Simulation summary

Sn4NiCo (P4/mmm, tetragonal)
functional: MACE-MPA-0 (machine-learned potential)
remark: without LO-TO splitting
highest optical phonon frequency at Γ: 190 1/cm

Y2NiSiS6 (P4/mmm)
functional: PW91
near-Fermi-level density of states (DOS, window half-width ≈ 0.2 eV): 0.353 states/eV per atom

rhombohedral double perovskite TaBiBa2O6, -3% equibiaxial strain in (0001)
functional: vdW-DF2
effective mass of electrons: 0.50 m0

CoNa5SO2 (P4/mmm, tetragonal)
functional: PBE
unit-cell edge length a: 4.630 Å
cell parameter along the c axis: 8.030 Å
mass density: 2.296 g/cm3
avg. NN distance rNN: 2.211 Å
expt.: a = 4.598, c = 8.056 Å (diffraction)